Calculated properties

formula	symmetry	case	method	V/N [Å^3/atom]	lab value
A15 Cr3Pt	Pm-3n	at 3 GPa	HSE06	12.1	Cr3Pt (Pm-3n) at ambient pressure: volume 13.08 Å³/atom (diffraction)
Fr2Tl3InCl6	Amm2	-	PBEsol	36.1	-
Al2Tl2TeSe3	P3m1	-	HSEsol	24.3	-
TeO3	Pnna	-	PBEsol	13.2	TeO3 (R-3c): volume 11.27 Å³/atom (diffraction)
Sn3Hg2PbS6	P-31m	-	r2SCAN	24.4	-
YWN3	R3c	at 5 GPa	PET-OMat-S+D3(BJ) (machine-learned potential)	11.8	-
Ag2InGaO4	P-3m1	-	PBEsol	13.2	-
Cs2Mg2Si2O7	P-31m	-	r2SCAN	12.9	-
VGe	P213	-	HSE06	14.0	-
SnHfO3	R3m	-3% biaxial strain in the (0001) plane	PBEsol	13.7	-
SrHOI	P63mc	-	r2SCAN+D4	22.5	-
MgTi2Cu3	P4/mmm	-	r2SCAN+D3(BJ)	14.3	-